| Crystal | Symmetry | System | Method | Remark | Result | measured |
|---|---|---|---|---|---|---|
| rock-salt MgSe | - | (001) face, 5.4 Å film | HSE06@PBE | - | ionization energy 6.11 eV | - |
| 2H-CuGaO2 | P63/mmc | - | B3LYP+D4 | - | calculated smallest direct gap 4.228 eV | CuGaO2 (Pna21): band gap 1.47 eV (powder, diffuse reflectance absorption edge) |
| LuNbO4 | P21 | (001) surface, 16.0 Å film | LAK | - | electron affinity 1.23 eV | - |
| MoSiC2 | P-4m2 | boron at the carbon position, 12.5% B | PBEsol | - | density of states within about 0.4 eV of the Fermi level 0.540 states/eV per atom | - |
| Ti2VC3 | Immm | (001) face, 18.0 Å film | LDA | doubtful: it includes the strain energy of another functional's geometry | surface energy 4.09 J/m² | - |
| NiPd3GeSi3 | Pm | - | PBEsol | - | formation energy -0.56 eV per atom | - |
| delafossite LaCuO2 | - | - | PBEsol | - | calculated smallest direct gap 2.448 eV | - |
| tetragonal BaSnF4 | - | - | PBE+D3(BJ) | - | calculated smallest direct gap 3.542 eV | - |